[PBEsol] Ba3Zr2HfO9 (P4/mmm): conduction-band effective mass = 0.49 m₀
[LDA+U] tetragonal Cl₆CrRb₃ (I4/mmm, no. 139): magnetic moment = 0.3 μB per atom
[PBE] willemite-II N₄Si₃ (I-43d, no. 220): heat of formation = -0.9 eV atom⁻¹; vs observed: N4Si3 (β, P63): formation enthalpy = -827.8 kJ/mol
[PBEsol] rhombohedral GeMg₂O₆Si (R3, no. 146): second-order elastic constant C13 = 82.10 GPa, second-order elastic constant C33 = 317.9 GPa, second-order elastic constant C44 = 93.43 GPa, ν (Hill average) = 0.254, polycrystalline P-wave velocity = 8.784 km/s, transverse sound velocity vt of the polycrystalline aggregate = 5.048 km/s
[WC] InGa (R-3m) (remark: doubtful): DOS within ~0.2 eV of EF = 0.363 states/eV per atom, mean magnitude of the group velocity on the Fermi surface = 13.95 10⁵ m/s
[r2SCAN] trigonal ordered Ge₀.₆₂₅Si₀.₃₇₅ (P3m1, no. 156), -3.6% strain along [0001], no Poisson relaxation: elastic strain energy = 17.95 meV atom⁻¹, uniaxial tensile stress (negative in compression) = -7.492 GPa
[LDA] orthorhombic MoS₆Se₂W₃ (Imm2, no. 44), (010) in-plane biaxial strain of +1% (remark: doubtful): conduction-band effective mass = 0.56 m₀
[PET-MAD-S 1.6 (machine-learned potential)] NbS₄W, freestanding sheet, biaxial in-plane strain ε = +4%: elastic strain energy = 42.19 meV atom⁻¹, average in-plane stress σ2D (+ tensile, − compressive) = 5.171 N/m
[MS2] trigonal HfN₃TiV (P3m1, no. 156) (remark: doubtful: it includes the strain energy of another functional's geometry): heat of formation = -1.6 eV atom⁻¹
[GW (G₀W₀@PBE)] monoclinic HfSSe (P2₁/m, no. 11), +1.6% strain along [001], no Poisson relaxation: theoretical electronic band gap = 1.4 eV
[PBE+U] orthorhombic CoCs₂O₄Si (Cmc2₁, no. 36), alternating spin-up and spin-down (001) planes: largest atomic spin magnetic moment = 2.570 Bohr magnetons
[r2SCAN+rVV10] GeSn2ZnO4 (Imm2), at 3 GPa: a = 5.227 angstrom, unit cell dimension b = 5.228 angstrom, lattice constant c = 8.670 angstrom, mass per unit volume = 6.160 g/cm3, average nearest-neighbor distance ⟨dNN⟩ = 2.045 angstrom, average Ge-site bond length (4 nearest neighbors) = 2.035 angstrom
[PBE] trigonal Li₂Na₂Se₃Te (P3m1, no. 156) (remark: doubtful: the gap is so narrow that the bands may be crossed or inverted): theoretical electronic band gap = 0.1 eV
[PBE] In3GaTe2Se2 (F222), +1.5% biaxial strain in the (100) plane, other dimensions held: average nearest-neighbor distance ⟨dNN⟩ = 2.916 angstrom, min. Te–1NN distance = 2.844 angstrom, distance from Te to its farthest first-shell neighbor = 2.844 angstrom
[PBE+D3(BJ)] trigonal S₇SeVW₃ (P3m1, no. 156), (0001) in-plane biaxial strain of +1%: magnetic moment = 0.1 μB per atom
[HSE06@PBE] cubic BaO₃Zr (Pm-3m, no. 221): theoretical electronic band gap = 5.1 eV; vs observed: band gap = 4.97 eV (powder, 295 K, diffuse reflectance)